AlRh2Si (space group Fm-3m, No. 225)
functional: GGA-PBE
calculated E_g: 0.00 eV

Ag3VO4 (space group Pmn21)
functional: r²SCAN
V/N: 14.7 Å^3/atom
experiment: Ag3VO4 (C2/c): volume 14.55 Å³/atom (153 K, diffraction)